First-principles data

MgCdZn4Te6 [P3m1] by SevenNet-0 (machine-learned potential) (remark: without LO-TO splitting) => highest Γ-point phonon frequency 265 cm^-1
Au3Pd2 [Immm] by PBEsol (remark: without LO-TO splitting) => highest Γ-point phonon frequency 181 cm^-1
Heusler MnCo2Sn by PBEsol (remark: without LO-TO splitting) => highest Γ-point phonon frequency 249 cm^-1
ScInCO [R-3m] by MACE-MPA-0 (machine-learned potential) (remark: without LO-TO splitting) => highest Γ-point phonon frequency 545 cm^-1
D022 TaPd3 [I4/mmm], +3% biaxial strain in (001), no Poisson relaxation by CHGNet 0.3.0 (machine-learned potential) (remark: without LO-TO splitting) => highest Γ-point phonon frequency 119 cm^-1
TiAgB [Cmcm] by PBEsol (remark: without LO-TO splitting) => highest Γ-point phonon frequency 848 cm^-1
CN [Pnnm], -4.5% (010) biaxial strain by optB88-vdW (remark: without LO-TO splitting) => highest Γ-point phonon frequency 1446 cm^-1; vs measured: unstrained CN (Pbca): highest zone-centre phonon = 2340 cm⁻¹ (20 K, Raman spectroscopy)
Hf2Pt2GaSb [I-42d] by PET-OMAD-S (machine-learned potential) (remark: without LO-TO splitting) => highest Γ-point phonon frequency 201 cm^-1
SnCd3SSe3 [R3m], pressurized to 1 GPa by r2SCAN (remark: without LO-TO splitting) => highest Γ-point phonon frequency 227 cm^-1
MoAl5 [Amm2] by PET-OMAD-S (machine-learned potential) (remark: without LO-TO splitting) => highest Γ-point phonon frequency 374 cm^-1
ScPtPdIn [F-43m], -1.2% (111) biaxial strain by MACE-MPA-0 (machine-learned potential) (remark: without LO-TO splitting) => highest Γ-point phonon frequency 196 cm^-1
MoMn2Al [Fm-3m] by PBEsol (remark: without LO-TO splitting) => highest Γ-point phonon frequency 363 cm^-1
LiZrSe2 [P-3m1] by MACE-MPA-0 (machine-learned potential) (remark: without LO-TO splitting) => highest Γ-point phonon frequency 304 cm^-1
1T-VSe2 [P-3m1], -0.8% biaxial strain in the (0001) plane by LDA (remark: doubtful; without LO-TO splitting) => highest Γ-point phonon frequency 371 cm^-1
Cd5Hg3S8 [P3m1] by r2SCAN (remark: without LO-TO splitting) => highest Γ-point phonon frequency 293 cm^-1
PdInSn [P42/mmc] by LDA (remark: without LO-TO splitting) => highest Γ-point phonon frequency 180 cm^-1
NbPt2 [I4/mmm] by HISS+SOC (remark: without LO-TO splitting) => highest Γ-point phonon frequency 181 cm^-1
CuNiP [F-43m] by SOGGA (remark: without LO-TO splitting) => highest Γ-point phonon frequency 348 cm^-1
BaPtCdSn2 [Imm2] by r2SCAN (remark: without LO-TO splitting) => highest Γ-point phonon frequency 166 cm^-1
MgHgCdS3 [Imm2] by PET-OMAD-S (machine-learned potential) (remark: without LO-TO splitting) => highest Γ-point phonon frequency 344 cm^-1
tellurium (Te) [R-3] by PET-OMAD-S (machine-learned potential) (remark: without LO-TO splitting) => highest Γ-point phonon frequency 125 cm^-1; vs measured: Te (phase not stated): highest zone-centre phonon = 142 cm⁻¹ (single crystal, 300 K, transverse mode, E perpendicular to c, infrared reflectivity oscillator fit)
Pb4ZnS4Te [Imm2] by r2SCAN (remark: without LO-TO splitting) => highest Γ-point phonon frequency 251 cm^-1
CdMg2Cu2 [I4/mmm] by PBEsol (remark: without LO-TO splitting) => highest Γ-point phonon frequency 350 cm^-1
Hf3TaC2N2 [P4/mmm] by PBEsol (remark: without LO-TO splitting) => highest Γ-point phonon frequency 648 cm^-1